compound & space group & functional & theoretical E$_g$ [eV] & experiment \\
\hline
příbramite (CuSbSe$_2$) & No. 62 & hybrid DFT (HSE06) & 1.21 & optical gap = 1.05 eV \\
MnMoN$_2$ & No. 194 & DFT (r2SCAN) & 0.88 & - \\
W2MoTe6 & P-62m & r²SCAN+D4 & 1.10 & - \\
Cs$_2$AgRuCl$_6$ & No. 225 & r²SCAN+rVV10 & 0.61 & - \\
CsAg3Te2 & C2/m & r²SCAN+rVV10 & 0.69 & - \\
Cs3Sr2H7 & I4/mmm & HSEsol & 3.61 & - \\
Gd2RhAl3 & P63/mmc & DFT-PBE & 0.00 & - \\
trirutile Li$_2$TiF$_6$ & - & hybrid DFT (HSE06) & 6.90 & - \\
BaMgSn & No. 129 & DFT-PBE & 0.00 & - \\
Rb3LuF6 & P21/c & hybrid DFT (HSE06) & 8.20 & - \\
TlPbI3 & R-3 & hybrid DFT (HSE06) & 2.99 & TlPbI3 (Cmcm): band gap = 2.3 eV \\
Cu$_2$S & No. 90 & DFT (r2SCAN) & 0.00 & Cu2S (chalcocite, P21/c): band gap = 1.2 eV (direct) \\
Cs2NaInF6 & Fm-3m & hybrid DFT (HSE06) & 7.82 & - \\
Cs$_2$Sc$_5$SbS$_{10}$ & No. 6 & hybrid DFT (HSE06) & 1.70 & - \\
K$_2$CrS$_2$ & No. 36 & DFT-PBE & 1.01 & - \\
α-Sr3(PO4)2 & R-3m & DD-r²SCANH with spin-orbit coupling & 9.47 & - \\
Rb$_2$NaAlBr$_6$ & No. 225 & hybrid DFT (HSE06) & 3.84 & - \\
K$_2$PtAs$_2$ & No. 63 & hybrid DFT (HSE06) & 0.95 & - \\
NaScHfO$_4$ & No. 38 & DFT (r2SCAN) & 3.53 & - \\
Cs$_2$CuRhBr$_6$ & No. 225 & hybrid DFT (HSE06) & 1.03 & - \\
BaSeO4 & Cmcm & evGW0 & 7.73 & - \\
ZnMnSe$_2$ & No. 122 & r²SCAN+rVV10 & 2.37 & - \\
double perovskite Cs2AgInBr6 & Fm-3m & an optimally tuned hybrid with spin-orbit coupling & 2.53 & optical gap = 2.36 eV (powder, diffuse reflectance) \\
TlBSe3 & Cc & hybrid DFT (HSE06) & 1.56 & - \\
NaLu2HF6 & P3 & hybrid DFT (HSE06) & 6.06 & - \\
La$_2$GeTe & No. 166 & hybrid DFT (HSE06) & 0.00 & - \\
WOCl3 & Imm2 & r²SCAN+rVV10 & 0.75 & - \\
TiP$_2$ & No. 62 & DFT (r2SCAN) & 0.00 & - \\
Sb$_2$OSe$_2$ & No. 12 & hybrid DFT (HSE06) & 1.22 & - \\
CsCaGeSe$_3$ & No. 162 & DFT-PBE & 2.10 & - \\
BeWO4 & F-43m & hybrid DFT (HSE06) & 6.40 & - \\
BaNi$_2$PtO$_6$ & No. 149 & PBE+U & 0.00 & - \\